NaSr7Cu4(AsO4)7(SO4) in Pm
functional: r2SCAN+U
magnetization M: 0.0 μ_B/atom

Li2Hf3N4 in R-3m
functional: GGA-PBEsol
density: 10.65 g cm⁻³
E_compound − E_competing phases: 25 meV atom⁻¹
N(EF): 0.22 per eV per atom

ReAs2 in P63/mmc, face: (0 0 1)
functional: r2SCAN, with faces that a learned potential relaxed and DFT didn't
5 nm particle formation energy from slabs optimized with a machine learning potential rather than DFT: 0.148 eV/atom

In2Se3 in P31m
functional: r2SCAN+rVV10
average volume per atom: 27 Å³/atom
experiment: In2Se3 (R-3m): volume 27.85 Å³/atom (diffraction)

Zr4O4Se3S in R3
functional: r²SCAN
rigidity modulus: 55 GPa
Young's modulus of elasticity: 146 GPa

AlReO4 in P21/c
functional: r²SCAN
density: 7.93 g cm⁻³
E_compound − E_competing phases: 7 meV atom⁻¹
cohesive energy Ec: 6.12 eV/atom
N(EF): 0.09 per eV per atom

ReB2-type RuB2 (10-10), slab: large
functional: r²SCAN
r²SCAN adsorption energy of H2O: -0.70 eV
r²SCAN adsorption energy of NH3: -1.50 eV
adsorption energy of H2O relative to that of NH3 at the r²SCAN level: 0.81 eV

Y6Zr3N8F2 in R-3m
functional: DFT-LDA
magnetization M: 0.0 μ_B/atom

Hf2Mo2SiO12 (100) in Pbcn
functional: r²SCAN
ionization energy: 7.9 eV

LiYMg6 in P-43m
functional: r²SCAN
average volume per atom: 24 Å³/atom

Sc2TiO5 in Cmcm, no spin
functional: r²SCAN
average volume per atom: 12 Å³/atom

Sc4TaN5 in Immm
functional: r2SCAN+rVV10
average volume per atom: 11 Å³/atom

ordered GaSb0.25As0.75 in P3m1
functional: the study of doping limits (r2SCAN+rVV10, against HSE06's band edges)
CBM energy minus n-type Fermi-level pinning energy: -0.41 eV

YHf2Ir2 (001) in I4/mmm
functional: r²SCAN
electron work function: 3.4 eV

Cs2Ca6Au2PbSb3 in I4mm
functional: r2SCAN+rVV10
rigidity modulus: 13 GPa
Young's modulus of elasticity: 35 GPa

Ta6N5 in R-3m
functional: r²SCAN
average volume per atom: 11 Å³/atom